## As5 Ba3 N8 O6 P1 (P1)
MGGAC results
electron band mass: 0.47 mₑ

## Al2 Cu1 Ir1 W2 (F222)
SCAN+rVV10 results
formation enthalpy: -0.21 eV per atom

## Se4 Tl3 V1 (I-43m), ε_biax = +3% in the (111) plane
DFT-r2SCAN results
remark: without LO-TO splitting
ω_max(Γ): 374 cm-1
expt.: unstrained Se4 Tl3 V1 (I-43m): highest zone-centre phonon 366 cm⁻¹ (at 300 K, by Raman spectroscopy)

## As5 Au1 In4 (Imm2)
DFT-HSE06 results
formation enthalpy: -0.16 eV per atom

## La1 Na1 O4 V1 (P4/nmm)
vdW-DF-cx results
remark: not the ground state; doubtful: it includes the strain energy of another functional's geometry
formation enthalpy: -2.83 eV per atom

## CsRhTe2 (R-3m)
PBEsol0 results
average volume per atom: 29.5 A^3/atom

## Pt3 Ta1 (Pm-3m)
r2SCAN+rVV10 results
average DOS within approximately ±0.2 eV of the Fermi level: 1.194 states/eV per atom
mean magnitude of the group velocity on the Fermi surface: 2.638 10⁵ m/s

## antifluorite Rb2O
WC results
theoretical Eg: 1.51 eV

## α-TiPt, +1.12% shear, axes [100] and [010]
r2SCAN+rVV10 results
average DOS within approximately ±0.2 eV of the Fermi level: 0.853 states/eV per atom
mean magnitude of the group velocity on the Fermi surface: 3.737 10⁵ m/s
E_strain: 0.443 meV/atom
shearing stress: 0.824 GPa

## K4 Sb2 Zn1 (R-3m)
r2SCAN+SOC results
electron band mass: 0.25 mₑ

## In1 La1 N3 Sc1 (P2/m)
DFT-HSE06 results
average volume per atom: 14.2 A^3/atom

## Ba4BiAs3O10 (P1)
LMBJ results
theoretical Eg: 3.31 eV

## Ag2 S4 Si1 Zn1 (Pmn21), +2% (001) biaxial strain, out-of-plane dimension fixed
DFT-r2SCAN results
remark: without LO-TO splitting
ω_max(Γ): 510 cm-1

## Ag1 Ga2 Na1 Te4 (I-4)
TPSSh results
remark: doubtful: the cell and its end members may not have kept one structure
ΔE_mix vs. I-42d AgGaTe2 and I-42d NaGaTe2: 22.09 meV/atom

## Al1 In1 Mg5 (P4/mmm)
DFT-r2SCAN results
cell parameter a: 4.628 Å
cell parameter along the c axis: 7.586 Å
density: 2.692 g/cc
average nearest-neighbour interatomic distance: 2.927 Å

## Al1 As4 In4 Sb1 (R3m)
PET-MAD-S 1.6 (machine-learned potential) results
formation enthalpy: -0.36 eV per atom

## wurtzite BeO (P63mc), -2% biaxial strain in the (10-10) plane
DFT-HSE06 results
theoretical Eg: 9.88 eV
expt.: unstrained BeO (P63mc): band gap 10.6 eV

## Cd3 Hg3 S3 Se2 Te1 (Cm)
DFT-HSE06 results
theoretical Eg: 0.48 eV

## In1 P1 S3 Se1 (P1)
PET-OMAD-S+D3(BJ) (machine-learned potential) results
shear modulus (VRH average): 13.43 GPa
VRH-averaged elastic modulus E: 34.68 GPa
Poisson's ratio νH in the Hill approximation: 0.292
longitudinal sound velocity vl (polycrystalline): 3.432 km/s
vt (polycrystal): 1.861 km/s
Debye characteristic temperature from elastic data: 217.7 K

## Ga5 Ni1 Sc1 (P4/mmm)
DFT-r2SCAN results
cell parameter a: 4.140 Å
cell parameter along the c axis: 6.516 Å
density: 6.724 g/cc
average nearest-neighbour interatomic distance: 2.561 Å

## Y4Co4InGa (C2/m)
WC results
average DOS within approximately ±0.4 eV of the Fermi level: 0.977 states/eV per atom
spin polarization near the Fermi level: -14.94 %
largest local magnetic moment (spin contribution): 0.476 Bohr magnetons

## Be1 Bi2 Cs2 K2 (R-3m)
RS-DDH results
theoretical Eg: 1.30 eV

## ZnAl2SiN4 (I-42m)
RPA@r2SCAN results
formation enthalpy: -1.26 eV per atom

## Na5H3F2 (C2/m)
DFT-HSE06 results
theoretical direct gap Eg,dir: 6.021 eV
harmonic average of the effective mass of holes over crystal directions: 1.586 mₑ